First-principles data

Compound; Symmetry; System; Method; Calculated lowest direct bandgap [eV]; measured
c-boron nitride; -; -; GGA-PBEsol; 8.858; BN (hexagonal (h-BN), P63/mmc): smallest direct gap 6.45 eV (film, doped, 300 K, photocurrent excitation spectroscopy)
galena (lead monosulfide); -; -; HSE06 hybrid DFT; 0.764; smallest direct gap 0.41 eV (rocksalt, 300 K)
Mg2CdZnO4; No. 156; -; PBE+D3; 0.947; -
Al2Si2O7; -; thin (001)-oriented layer, about 9 Å thick (on the ordered crystal's own axes), with In for the outermost Al; PW91; 2.194; -
low cristobalite (silicon(IV) oxide); -; (100) surface, 10.1 Å film; PBE+D3(BJ); 2.353; bulk SiO2 (P42/mnm): optical gap 8.75 eV (single crystal, 290 K, optical absorption threshold)
zincblende Si0.5Ge0.5 (110) surface; -; 9.9 Å film, hydrogen-capped; r2SCAN meta-GGA; 1.314; -
In2SnSiO7; No. 8; -; GGA-PBEsol; 2.066; -
ZrTiO4; I-4m2; (100) surface, 5.8 Å film; HSE06 hybrid DFT; 4.455; bulk ZrTiO4 (alloy, Pbcn): band gap 3.65 eV (diffuse reflectance at room temperature)